Calculated properties

NiIn2 (space group #140); sX-LDA; calculated band gap 0.00 eV
YAgGa (space group #187); DFT (r2SCAN); ΔH_f -0.57 eV atom⁻¹
Mg4PdSn (space group #97); DFT (r2SCAN); lowest ω_opt(Γ) (< 0 if imaginary) 79.27 1/cm
La2AgNiSb2 (space group P-6m2); PET-OMat-S (machine-learned potential); ΔH_f -0.80 eV atom⁻¹
Ni3InSi2 (space group #191); MACE-MPA-0 (machine-learned potential); atomic volume 14.3 Å3/atom
NaHgSbTe4 (space group #82); DFT (LDA); C11 21.58 GPa; C12 18.44 GPa; C13 10.94 GPa; C33 11.23 GPa; C44 7.11 GPa
CsNa2TlCl4 (space group #10); DFT (r2SCAN); mass density 3.740 g/cm3; average nearest-neighbor distance ⟨d_NN⟩ 2.965 angstrom; lattice constant a 7.384 angstrom; unit cell dimension b 4.248 angstrom; lattice constant c 7.823 angstrom; cell angle beta (conventional cell) 108.2 °
Na2YScS4 (space group #164); MS-PBEl; atomic volume 22.1 Å3/atom
CuSnAs2 (space group #122); DFT (PBEsol); C33 85.49 GPa; C44 19.73 GPa; maximum zone-centre phonon frequency ω_max of the modelled cell 247.2 1/cm; VRH Poisson's ratio 0.410
tetragonal perovskite SnTiO3; DFT (LDA); atomic volume 12.3 Å3/atom
Cd2HgZn3Se6 (space group #156); r2SCAN+SOC; electron effective mass m* 0.08 mₑ
RbLiCaSe2 (space group #119); DFT (LDA); orientationally averaged effective hole mass (harmonic average) 1.735 mₑ
GdLaON (space group P2/m); SevenNet-l3i5 (machine-learned potential); atomic volume 16.3 Å3/atom
Ti4AuC2S (space group P-6m2); DFT (PBEsol); DOS within ~0.2 eV of E_F 0.588 states/eV per atom; Hill shear modulus 82.50 GPa; Hill-averaged Young's modulus 215.1 GPa; C11 309.2 GPa; C12 118.8 GPa; C13 113.3 GPa
beta-magnesium silver antimonide; hybrid DFT (HSE06) (remark: without LO-TO splitting); highest Γ-point phonon frequency 211 1/cm
CaZn (space group #221); DFT (r2SCAN); lattice constant a 3.653 angstrom; mass density 3.594 g/cm3; average nearest-neighbor distance ⟨d_NN⟩ 3.163 angstrom [experimental value: CaZn (CrB type, Cmcm): density 3.23 g/cm³ (X-ray density, X-ray diffraction)]
Ta2AuMg (space group #123), on the lattice of Ta2AuAl; DFT (r2SCAN) (remark: doubtful); electrical resistivity at 300 K 18.9 μΩ-cm
PtPd2 (space group Cmcm), -1.5% uniaxial strain along [001]; DFT (PBEsol); atomic volume 14.6 Å3/atom
magnesium antimonate (space group #12); hybrid DFT (HSE06); atomic volume 12.3 Å3/atom [experimental value: MgSb2O6 (P42/mnm): volume 10.97 Å³/atom (diffraction)]
ordered Al0.25In0.75O (space group #38); SevenNet-l3i5 (machine-learned potential); ΔH_f -1.60 eV atom⁻¹
Li2GeSeTe (space group P21/m); SevenNet-0 (machine-learned potential); lowest ω_opt(Γ) (< 0 if imaginary) 22.39 1/cm
ordered Cd0.5Hg0.5Se0.25S0.75 (space group #5); DFT (r2SCAN); electron effective mass m* 0.06 mₑ
RbPbSbBr6 (space group #149); DFT (r2SCAN); ΔH_f -1.23 eV atom⁻¹
Hf2GeS4Se2 (space group Cm); rVV10 (remark: without LO-TO splitting); highest Γ-point phonon frequency 340 1/cm